Computed values

[AM05] TaPbSe2 in P-6m2, hexagonal, (11-20) slab, 10.2 Å slab: work function = 3.94 eV
[DFT-LDA] TaMoN in P4/nmm, tetragonal, (100) slab, 6.2 Å slab: work function = 3.74 eV
[r²SCAN] CaF2-type CoSi2, (111) slab, 18.4 Å slab: work function = 5.23 eV [experimental value: CoSi2 (Fm-3m): work function = 4.77 eV (photoemission in ultrahigh vacuum)]
[GGA-PBE] orthorhombic NiGe, (001) slab, 11.7 Å slab: work function = 4.40 eV
[GGA-PBE] CrMnTe2 in P-3m1, trigonal, (11-20) slab, 4.2 Å slab: work function = 4.43 eV
[GGA-PBEsol] MoTe2, Bi on the Te site in a sheet, 1 of 24 replaced: work function = 4.77 eV
[GGA-PBEsol] MnFe2Co in P4mm, tetragonal, (110) slab, 5.9 Å slab: work function = 4.89 eV
[revPBE] rutile VO2 in P42/mnm, tetragonal, (001) slab, 8.2 Å slab: work function = 4.29 eV [experimental value: VO2 (P21/c): work function = 4.81 eV]